HSE06 gives SiO2 in I-42d a calculated Eg^dir of 7.71 eV. In the lab, SiO2 (P42/mnm) shows an optical gap of 8.75 eV (single crystal, 290 K, optical absorption threshold). G₀W₀@HSE06 predicts that ordered Sn0.125Ge0.75Si0.125 in R3m, rhombohedral (start: HSE06) has a min. Eg^dir (G0W0, HSE06 start) of 0.55 eV and an excess of the smallest direct quasiparticle bandgap over the fundamental one in one-shot GW from HSE06 of 0.00 eV. r2SCAN gives Na2Sc24Sb6N21 in C2/m a volume of 14.2 Å^3/atom. r2SCAN predicts that the (110) surface plane of Ti2BeAl in P4/mmm, tetragonal has a surface energy per unit area of 1.89 J/m2. r2SCAN gives the (210) surface of GaAlN2 in Pna21 a surface energy per unit area of 2.20 J/m2. derived from a search for surface states (r²SCAN) predicts that Al2Ge2O7 in C2/c (remark: may differ on a face or cut of like energy) has a surface-to-bulk band gap ratio (semilocal DFT) of 95 %. r²SCAN+rVV10 predicts that the (100) surface of PtTe4 in P2/m has a surface energy per unit area of 0.31 J/m2. r2SCAN predicts that ordered K0.5Li0.5S2 in C2/c, monoclinic has a volume of 25.4 Å^3/atom. r2SCAN gives Ni3S8 in R-3, rhombohedral (remark: the magnetic order is undecided) a magnetic moment of 0.10 μB per atom. HSE06+D3 predicts that BaIn2SiTeS5 in P31, trigonal has an enthalpy of formation of -1.04 eV per atom. r2SCAN predicts that Rb3GdSc2O6 in P63/mcm (remark: the magnetic order is undecided) has a maximum local magnetic moment of 6.85 Bohr magnetons, a magnetic polarization J of 0.44 T and an energy of the lowest non-ferromagnetic order relative to the ferromagnetic state of 0.0 meV per magnetic atom. r2SCAN gives SmPt2Ge2 in P4/nmm, tetragonal a volume of 18.7 Å^3/atom. r²SCAN+rVV10 gives Na5InTe3 in Pnma, orthorhombic an enthalpy of formation of -0.90 eV per atom. r²SCAN+rVV10 gives AgGa15O16F16 in P2, monoclinic a magnetic moment of 0.00 μB per atom. r²SCAN+U gives LaBiO3 in P-43m, cubic a shear elastic modulus of 36 GPa and an E of 91 GPa. r²SCAN+rVV10 gives Cs3Hf12N16 in R-3m, rhombohedral a shear elastic modulus of 44 GPa and an E of 120 GPa. r2SCAN gives Sc2In2Zr2N3 in P-3m1 a calculated energy band gap of 0.00 eV. r2SCAN predicts that LiBaB3O6 in C2221 has an enthalpy of formation of -2.68 eV per atom. r²SCAN+U+rVV10 gives the (01-12) surface plane of delafossite copper(I) gallium oxide in R-3m, rhombohedral an E_vac − E_VBM of 5.45 eV. HSE06 predicts that Y3As5O12 in I-43m, cubic has a volume of 14.5 Å^3/atom. HSEsol predicts that Fe24TeS47 in Pm, monoclinic has a crystallographic density Dx of 5.19 g/cm^3 and an energy relative to competing phases of 25 meV atom⁻¹. r2SCAN gives Zr2ZnGa5 in I-4m2, tetragonal a magnetic moment of 0.00 μB per atom. RPBE gives the (0001) surface of CaY8Bi7Te24 in R3m a RPBE Ead(CO) of -0.01 eV. r2SCAN predicts that Ti6Pd7Al16 in I4mm has a crystallographic density Dx of 5.35 g/cm^3, an energy relative to competing phases of 31 meV atom⁻¹, a cohesive energy (E_coh) of 4.60 eV per atom and a density of states at the Fermi level of 0.26 per eV per atom. r2SCAN predicts that CuTh2N3 in Immm, orthorhombic has an enthalpy of formation of -1.32 eV per atom. r2SCAN gives Sr7Ru12O36(O2)2 in P-1 a volume of 14.0 Å^3/atom. HSE06 gives Sc2V4O9 in P-3c1, trigonal a magnetic moment of 0.00 μB per atom. r²SCAN+U+rVV10 gives NaNi2CoO6 in C2/m, monoclinic a magnetic moment of 0.00 μB per atom. HSE06 with spin-orbit coupling predicts that TlBiO3 in Pca21, orthorhombic has a HSE06 band gap including spin-orbit coupling of 1.73 eV, a VBM spin splitting (HSE06) of 0.000 meV, a VBM k-linear spin-splitting strength (HSE06+SOC) of 0.02 eV Å, a Rashba contribution to the spin texture at the valence band edge (HSE06) of 0.00 %, a CBM spin splitting (HSE06) of 0.000 meV and a linear spin-splitting coefficient at the conduction band minimum (HSE06) of 0.05 eV Å. r2SCAN predicts that TiVMoN3 in P21/m, monoclinic has a crystallographic density Dx of 7.08 g/cm^3, an energy relative to competing phases of 92 meV atom⁻¹, a cohesive energy (E_coh) of 6.09 eV per atom and a density of states at the Fermi level of 0.29 per eV per atom. r2SCAN gives CuPt2Ru2IrO12 in Cmmm, orthorhombic a maximum local magnetic moment of 0.69 Bohr magnetons, a magnetic polarization J of 0.00 T, a spin polarization ratio at the Fermi energy (absolute value) of 0.00 % and an energy of the lowest non-ferromagnetic order relative to the ferromagnetic state of -16 meV per magnetic atom. r2SCAN predicts that Co2O(PO4) in I41/amd, tetragonal has a maximum local magnetic moment of 2.68 Bohr magnetons, a magnetic polarization J of 0.00 T, a spin polarization ratio at the Fermi energy (absolute value) of 0.00 % and an energy of the lowest non-ferromagnetic order relative to the ferromagnetic state of -122 meV per magnetic atom.